Simulation summary

Crystal; Space group; Case; Method; Remark; Result; experiment
Ba2MgIn3; Cm; biaxially strained by +0.75% in the (001) plane; r2SCAN meta-GGA; -; cell volume per atom 33.4 Å³ per atom; -
ZrGa; P4/mmm; -; r2SCAN meta-GGA; -; "density ρ 7.154 g/cc; average nearest-neighbour interatomic distance 2.948 Å; a 3.046 Å; c lattice constant 4.026 Å; average distance from the Ga site to its 12 nearest neighbors 2.981 Å"; -
YAsO4; I41/a; constrained to the ScAsO4 lattice; MACE-MPA-0 (machine-learned potential); without LO-TO splitting; highest Γ-point phonon frequency 861 cm-1; unstrained YAsO4 (I41/amd): highest zone-centre phonon = 896 cm⁻¹ (Raman)
Ta7Cr; Cmmm; -; HSE06 hybrid DFT; -; density of states within about 0.2 eV of the Fermi energy 0.972 states/eV per atom; -
ordered LaIn0.5Ga1.5Al2; Amm2; [001] axis strained by +1.6%, remaining dimensions unchanged; r2SCAN meta-GGA; -; "density of states within about 0.2 eV of the Fermi energy 0.489 states/eV per atom; elastic strain energy 1.795 meV atom⁻¹; uniaxial stress σ (positive in tension) 1.581 GPa"; -
α-Ta2C; P-3m1; [11-20]–[1-100] shear strain: +2.4%; r2SCAN meta-GGA; doubtful; mean carrier speed at the Fermi energy 4.528 10⁵ m/s; -
NbTiWSi6; P2; -; r2SCAN meta-GGA; -; average distance from the Nb site to its 10 nearest neighbors 2.672 Å; -
LaRhAs; I41md; -2.25% (001) biaxial strain, out-of-plane dimension fixed; DFT (PBEsol); -; "density of states within about 0.2 eV of the Fermi energy 0.533 states/eV per atom; elastic strain energy 16.35 meV atom⁻¹; mean in-plane stress σ∥ (positive = tensile) -5.788 GPa"; -
Rh2PtIn; P4/mmm; -; DFT-LDA; -; "density of states within about 0.2 eV of the Fermi energy 0.851 states/eV per atom; mean carrier speed at the Fermi energy 3.948 10⁵ m/s"; -
Na2Al2Po3Te; Fmm2; -; vdW-DF-C09; -; E_form -0.54 eV atom⁻¹; -
BeZnSe2; P-4m2; -; DFT-LDA; -; cell volume per atom 19.0 Å³ per atom; -
NiTaP2; P63/mmc; -; DFT (PBEsol); -; "density of states within about 0.2 eV of the Fermi energy 0.402 states/eV per atom; GH 111.7 GPa; E_Hill 283.0 GPa; elastic tensor component C11 309.6 GPa; elastic tensor component C12 146.7 GPa; elastic tensor component C13 131.5 GPa"; -
Zr2BC; Amm2; -; r2SCAN meta-GGA; -; E_form -0.55 eV atom⁻¹; -
ordered Zr0.5Ti0.5Cu2In; P4/mmm; -; DFT (PBEsol); -; "elastic tensor component C33 171.1 GPa; elastic tensor component C44 86.43 GPa; Poisson's ratio (Voigt–Reuss–Hill average) 0.319; vL (polycrystal) 4.972 km/s; S-wave velocity of the polycrystalline material 2.563 km/s; Debye temperature from elastic constants 344.1 K"; -
CuInNO; Pmc21; -; MACE-MPA-0 (machine-learned potential); -; cell volume per atom 13.9 Å³ per atom; -
Cu2CdSiS2Te2; Fmm2; under 2 GPa pressure; evGW0@r2SCAN; -; computed VBM–CBM gap 1.14 eV; -
LiNbO2; P63/mmc; -; LDA+U; -; cell volume per atom 9.1 Å³ per atom; volume = 9.66 Å³/atom (diffraction)
CaLiBi; I4/mmm; -; r2SCAN meta-GGA; -; "a 4.500 Å; c lattice constant 16.52 Å; density ρ 5.083 g/cc; average nearest-neighbour interatomic distance 3.126 Å"; -
GaAlPN; Pmm2; -; TM; doubtful: the cell isn't fully relaxed; E_form -0.48 eV atom⁻¹; -
LaYS2; R-3m; -; HISS; -; cell volume per atom 22.9 Å³ per atom; -
RbK2TlCl4; P2/m; -; AK13; doubtful; me* 3.50 m_e; -
ordered Ba0.5Ca0.5CuGa; P-3m1; -; DFT (PBEsol); -; minimum optical phonon frequency ω_min at the Γ point (imaginary modes negative) 60.16 cm-1; -
CoPtSi4; P4/mmm; under 12 GPa pressure; LAK; -; computed VBM–CBM gap 0.00 eV; -
ordered Mg0.5Zn0.5S; Pmn21; -; r2SCAN meta-GGA; -; "minimum optical phonon frequency ω_min at the Γ point (imaginary modes negative) 41.50 cm-1; lattice thermal conductivity at 300 K, averaged over x, y and z 10.21 W/(m K); average lattice thermal conductivity of the isotopically pure crystal at 300 K 10.50 W/(m K)"; -
Mo4CuGa; I422; -; DFT (PBEsol); -; E_form 0.14 eV atom⁻¹; -
ordered LaZn0.5Hg0.5HfAs3; Pm; -; TM; doubtful: it includes the strain energy of another functional's geometry; E_form -0.89 eV atom⁻¹; -
C15 YIr2; Fd-3m; -; r2SCAN meta-GGA; without LO-TO splitting; highest Γ-point phonon frequency 221 cm-1; -
Ga6As5Sb; P-4m2; -; PET-OMat-S (machine-learned potential); -; E_form -0.29 eV atom⁻¹; -
ordered LuW0.5Mo0.5; P4mm; -; PET-OMat-S (machine-learned potential); -; minimum optical phonon frequency ω_min at the Γ point (imaginary modes negative) 55.93 cm-1; -
AlB2-type TaB2; P6/mmm; -; PET-MAD-S 1.6 (machine-learned potential); -; minimum optical phonon frequency ω_min at the Γ point (imaginary modes negative) 419.8 cm-1; -
BeZnI4; I222; -; rVV10; -; computed VBM–CBM gap 2.58 eV; -
KRbPdO2; C2/m; -; HSE06 hybrid DFT; without LO-TO splitting; highest Γ-point phonon frequency 542 cm-1; -